{"formula": "tetragonal MgO2Sn", "sg": "P4mm", "case": "on the lattice of CdSnO2", "xc": "PBE0@PBE", "theoretical energy gap [eV]": 3.02}
{"formula": "cubic AuLi2Sn", "sg": "F-43m", "xc": "optB88-vdW", "theoretical energy gap [eV]": 0.00}
{"formula": "orthorhombic AlGaMg14", "sg": "Amm2", "case": "+4.5% shear strain between [100] and [001]", "xc": "GGA-PBEsol", "theoretical energy gap [eV]": 0.00}
{"formula": "MgZn3O4", "sg": "Pm-3m", "experiment": "MgZn3O4 (alloy, P63mc): band gap = 3.83 eV (film, optical absorption)", "xc": "GGA-PBE", "theoretical energy gap [eV]": 1.25}